Calculated properties

DFT (PBEsol) gives CsScSe2 [R-3m] a static dielectric constant κ of 15.9. DFT (PBEsol) gives BBr2KMg2O3 [R32] a static dielectric constant κ of 4.5. r2SCAN meta-GGA gives Mg4SeTe3 [R3m] ((0001) in-plane biaxial strain of -2.4%) a static dielectric constant κ of 7.1. r2SCAN meta-GGA gives CuAg2C3N3S3 [Cm] (+3.6% biaxial strain in the (001) plane, other dimensions held) a static dielectric constant κ of 6.5. DFT (PBEsol) predicts that AuBO2 [Fmmm] (remark: doubtful) has a static dielectric constant κ of 6.4. DFT (PBEsol) predicts that Ba2LaNbO6 [C2/m] (+2% [010] uniaxial strain, lateral dimensions fixed) has a static dielectric constant κ of 69.9. Measurements on unstrained Ba2LaNbO6 (C2/m) find a static permittivity of 45 (Hakki-Coleman resonator). DFT (PBEsol) gives Cu2ZnSiS4 [Pc] (-1.5% biaxial strain in the (001) plane) a static dielectric constant κ of 9.5. DFT (PBEsol) gives AgAlS2 [Pna2_1] (at 4 GPa) a static dielectric constant κ of 8.2. DFT (PBEsol) gives Br5CsMgRb2 [Immm] a static dielectric constant κ of 7.5. DFT (PBEsol) predicts that Li2PbSnCl6 [R3] has a static dielectric constant κ of 17.8. DFT (PBEsol) gives Cs2F6GaRb [R-3] a static dielectric constant κ of 9.5. DFT (PBEsol) gives AuK5O2S [P4/mmm] a static dielectric constant κ of 11.1. r2SCAN meta-GGA predicts that Ca2MgTe3 [P-3m1] has a static dielectric constant κ of 14.5. r2SCAN+D3(BJ)-ATM predicts that Ba2BiTaO6 [R-3] has a static dielectric constant κ of 98.2. DFT (PBEsol) gives RbBe2F5 [C2] (+2.25% shear strain between [001] and [010]) a static dielectric constant κ of 5.2. r2SCAN+D3(BJ)-ATM gives AuCsF4 [Immm] a static dielectric constant κ of 5.1. r2SCAN meta-GGA predicts that CdZn3S3Se [R3m] (on the lattice of MgZn3S3Se) has a static dielectric constant κ of 8.6. r2SCAN meta-GGA predicts that Ga2GeO4 [Ama2] ((010) in-plane biaxial strain of +2%, no out-of-plane cell relaxation) has a static dielectric constant κ of 8.8. r2SCAN+D3(BJ) gives GeN4Si3 [Pm] a static dielectric constant κ of 8.2. r2SCAN meta-GGA gives FH2K3 [Immm] (at 4.5 GPa) a static dielectric constant κ of 5.1. DFT (PBEsol) gives BeCd3Se2Te2 [Fmm2] (remark: doubtful) a static dielectric constant κ of 11.4. r2SCAN meta-GGA gives alpha-Li2O (applied [001]–[110] shear of +6.75%) a static dielectric constant κ of 7.1. Experimentally, unstrained Li2O (Fm-3m) has a static permittivity of 8.1 (single crystal, 298 K). DFT (PBEsol) predicts that Na2O2Zn [I4/mmm] has a static dielectric constant κ of 6.5. N12 predicts that BaSr2As2 [P-3m1] has a static dielectric constant κ of 18.0. DFT (PBEsol) predicts that MoNb2O8 [P1] ((001) in-plane biaxial strain of +1.6%) has a static dielectric constant κ of 21.1. DFT (PBEsol) gives K2Sn2Se5O [P1] (remark: doubtful: it relaxed to a cell whose proportions differ from the given one's by over 8%) a static dielectric constant κ of 12.9. r2SCAN+D3(BJ)-ATM gives AsAu2O8P [C2] a static dielectric constant κ of 6.0. GAM gives GaH4K [F-43m] a static dielectric constant κ of 7.9. r2SCAN meta-GGA predicts that Y3ScS8 [P1] has a static dielectric constant κ of 12.1. DFT (PBEsol) gives Au2GeHgS2Te2 [C2] (remark: doubtful) a static dielectric constant κ of 16.6. r2SCAN meta-GGA predicts that F6InNaRb2 [I4/m] ((110) in-plane biaxial strain of +3.6%) has a static dielectric constant κ of 9.4. DFT (PBEsol) gives O4SiZr [I4_1/amd] ((110) in-plane biaxial strain of +3%) a static dielectric constant κ of 14.3. Experiment gives unstrained O4SiZr (zircon, I41/amd) a static permittivity of 12.5.